crystal, space group, measured, method, remark, net magnetic moment [μB per atom]
NOBr (nitrosyl bromide), P21/c, -, rev-vdW-DF2, -, 0.00
Y6CoBi2, P-62m, -, revTPSS, -, 0.00
NiTiO3, R3c, "NiTiO3 (R-3): saturation moment per atom 0.446 μB (in a saturating field, 1.5 K, pulsed-field magnetisation)", r2SCAN+U, -, 0.00
9R-barium metasilicate, -, -, HSE06, -, 0.00
TlScO2, Pmmn, -, r2SCAN+rVV10, -, 0.00
CaNi3Cu2, P6/mmm, -, r2SCAN, the magnetic order is undecided, 0.10
La2Pd2O5, P42/m, -, r2SCAN, -, 0.00
NaAsF6 (sodium hexafluoroarsenate), R-3, -, r2SCAN+rVV10, -, 0.00